DFT results

When AlGa4PAs4 (Cm) is calculated with PBE, the computed minimum direct band gap is 0.720 eV.

When InSc2AlO6 (R3, #146) is calculated with LDA, the computed minimum direct band gap is 3.497 eV.

We ran PBE0@PBE on Cs2AgInCl6 double perovskite (Fm-3m, #225) and found that its computed minimum direct band gap is 3.042 eV.

When FeAsS (P2_1/c, #14) is calculated with GW (G0W0@PBE), the computed minimum direct band gap is 0.942 eV. In experiments on it, the band gap is 0.78 eV.

When CsKCl2 (R-3m) is calculated with GW (G0W0@PBEsol), the computed minimum direct band gap is 7.642 eV.

When 4H-SiC ((0001) biaxial strain, ε = +1.5%) is calculated with HSE06@PBE, the computed minimum direct band gap is 4.400 eV. Measurements on unstrained SiC (3C, F-43m) find a smallest direct gap of 6.0 eV (298 K).

We ran r²SCANh on Sr2TiN2I2 (I4/mmm, #139) and found that its computed minimum direct band gap is 1.243 eV.

We ran LDA+U on CrO3 (Ama2, #40) and found that its computed minimum direct band gap is 1.991 eV. When it is measured, the optical gap is 2.0 eV (crystalline).

When Ba2ZrTiO6 (P4mm, #99) is calculated with GW (G0W0@PBE) (remark: doubtful: differences from other cells or methods may come from unequal k-meshes, smearings or other settings), the computed minimum direct band gap is 3.929 eV.

We ran HSE06@PBE on MgZn3O4 (P3m1, #156) ((0001) biaxial strain, ε = +1%) and found that its computed minimum direct band gap is 2.868 eV. In experiments on MgZn3O4 (alloy, P63mc), the band gap is 3.83 eV (film, optical absorption).

We ran HSE06@PBE on PtP2SnSe6 (C2, #5) (ε_[001] = +0.5%, uniaxial) and found that its computed minimum direct band gap is 1.324 eV.

We ran r2SCAN on Cd3STe2 (P3m1, #156) and found that its computed minimum direct band gap is 0.633 eV.